monoclinic La3Au3Al4Ga2 (Cm) by PET-OMat-S (machine-learned potential) → V/N 22.6 A^3/atom
rhombohedral bismuth telluride (R-3m), uniaxial strain ∥ [0001]: +0.8% by LDA → V/N 33.3 A^3/atom [experiment: unstrained Bi2Te3 (R-3m): volume = 33.95 Å³/atom (diffraction)]
trigonal MgCd5S3Te3 (P3m1) by PET-OMAD-S (machine-learned potential) → elastic stiffness coefficient c44 7.45 GPa, Poisson's ratio ν_H in the Hill approximation 0.389, longitudinal sound speed in the polycrystalline material 3.477 km s⁻¹, transverse elastic wave velocity in the polycrystal 1.484 km s⁻¹, Debye temperature (elastic) 162.6 K
SiGe7P16 (R-3) by HSE06 → calculated E_g 0.00 eV
AuCN (P6mm) by MGGAC → m_e* 0.28 m_0
tetragonal Ba2CdO3 (I4/mmm) by r²SCAN → compression modulus 65 GPa
tetragonal PrSCl (P4/nmm) by r²SCAN → ΔE_f -2.56 eV atom⁻¹
cubic Cr3Au (Pm-3n), in the V3Au lattice by HSE03 → average DOS within approximately ±0.2 eV of the Fermi level 0.335 states/eV per atom, largest single-site spin moment (m_max) 2.794 μ_B
cubic Au2CoSn (F-43m) by AM05 (remark: doubtful: it includes the strain energy of another functional's geometry) → ΔE_f 0.20 eV atom⁻¹
orthorhombic Sc4Y3Te (Cmmm) by PET-OMat-S (machine-learned potential) → minimum optical phonon frequency ω_min at the Γ point (imaginary modes negative) -79.78 1/cm
rhombohedral CoFe6 (R-3m), in the CoCu6 lattice by r²SCAN → magnetization M 2.58 μB per atom
monoclinic Sn4SbAs2 (C2) by PET-OMat-S (machine-learned potential) → V/N 31.8 A^3/atom
Zr5Ga6 (Cmmm) by r²SCAN → ΔE_f -0.69 eV atom⁻¹
C26H18Se2 (P-1) by DD-PBE0 → calculated smallest valence-to-conduction band gap at the same k-point 3.619 eV
tetragonal AuPbTeF (P4/nmm) by BEEF-vdW (remark: doubtful) → orientationally averaged effective hole mass (harmonic average) 0.270 m_0
rhombohedral Ta3WS6 (R3), uniaxial strain ∥ [11-20]: +2.4% by PBEsol → average DOS within approximately ±0.2 eV of the Fermi level 0.522 states/eV per atom, strain energy 2.309 meV per atom, axial stress under uniaxial loading (tensile positive) 1.687 GPa